Computed values

Crystal & Symmetry & System & Functional & Theoretical band gap [eV] & observed \\
\hline
LaTaP$_{2}$Cl$_{2}$ & R$\bar{3}$m, no. 166 & - & RPBE & 0.00 & - \\
GeSi$_{6}$C$_{7}$ & R3m, no. 160 & +1% [11$\bar{2}$0] uniaxial strain, lateral dimensions fixed & GFN1-xTB (tight binding) & 2.20 & - \\
W$_{2}$Se$_{3}$Te & - & atomically thin sheet, -1% in-plane biaxial strain & HSE & 1.97 & - \\
2H-SiC & - & - & r²SCAN & 2.70 & band gap 3.33 eV (optical) \\
GeS & - & atomically thin sheet, -2% in-plane biaxial strain & GGA-PBE & 1.40 & - \\
Sn$_{3}$Ge$_{5}$Se$_{7}$Te & Pm, no. 6 & - & PBE0@PBE & 1.64 & - \\
TaW$_{3}$S$_{7}$Se & P3m1, no. 156 & shear strain of +3% between the [1$\bar{1}$00] and [0001] directions & PBE+D3(BJ) & 0.00 & - \\
cubic perovskite BaZrO$_{3}$ & - & input structure: Amm2 (No. 38) & HSE06@PBE & 5.06 & band gap 5.3 eV (cubic perovskite) \\
stishovite (SiO$_{2}$) & - & shear strain of +4.5% between the [001] and [110] directions & HSE06@PBE & 7.69 & unstrained SiO2 (P42/mnm): optical gap 8.75 eV (single crystal, 290 K, optical absorption threshold) \\
InGaSSe & - & atomically thin sheet, uniaxial strain of -1% parallel to the shortest primitive vector & HSE03 & 1.98 & - \\
AgCuGa$_{2}$Se$_{4}$ & I$\bar{4}$, no. 82 & P = 1.5 GPa & mBJ & 1.11 & - \\
AsAl$_{3}$B$_{2}$N$_{6}$ & P3m1, no. 156 & P = 3 GPa & r2SCAN+rVV10 & 0.00 & - \\
BiSbTe$_{3}$ & - & atomically thin sheet & HSE & 1.16 & - \\
CuO & - & atomically thin sheet, in the SnO lattice & HSEsol & 0.00 & - \\
HfSSe & P3m1, no. 156 & - & LDA (VWN) & 0.39 & - \\
Ag$_{2}$PdSn & Pm, no. 6 & -1.5% biaxial strain in (100), no Poisson relaxation & LAK & 0.00 & - \\